Calculations on Ba12Zn12PdZrS28 (space group I4/m, No. 87) with HSEsol yield a heat of formation of -1.59 eV/atom.
With DFT (r2SCAN), we obtain for CuBe (space group P213) a bulk modulus B of 148 GPa.
Calculations on orthorhombic molybdenum trioxide(001) with r2SCAN+U yield a surface formation energy of 0.43 J m-2.
With r2SCAN+rVV10, we obtain for Ge2NbOF7 (space group Pc, No. 7) a magnetic moment per atom of 0.00 μB/atom.
Calculations on Co2PdPt2 (space group Cmmm, No. 65) with DFT (r2SCAN) yield an average volume per atom of 13.7 Å^3/atom.
Calculations on Ag15CuTa15NbO48 (space group R3, No. 146) with r2SCANh yield a magnetic moment per atom of 0.00 μB/atom.
Calculations on TiO2 (space group I4/mmm) with r2SCAN+U yield a bulk modulus B of 198 GPa. In the lab, TiO2 (P42/mnm) shows a bulk modulus of 213 GPa (Hill average of measured elastic constants).
Calculations on Li2TaO3(103) (space group Immm, No. 71) with DFT (r2SCAN) yield a surface formation energy of 1.12 J m-2.
Calculations on LiMg7Te7Cl (space group P-4, No. 81) with r2SCAN+rVV10 yield a heat of formation of -1.09 eV/atom.
Calculations on Pr4Ru3Rh12Hg9B8 (space group P-62m) with DFT (r2SCAN) (remark: 4f moments left out) yield a magnetic moment per atom of 0.00 μB/atom.
Calculations on Bi6RhThO8(NO3)8(100) (space group Cm, No. 8) with r2SCAN+rVV10 (remark: perhaps lowered by a distortion) yield a surface formation energy of 0.28 J m-2.
With DFT (r2SCAN), we obtain for Ru2PtGa3 (space group Cmmm, No. 65) an average volume per atom of 13.8 Å^3/atom.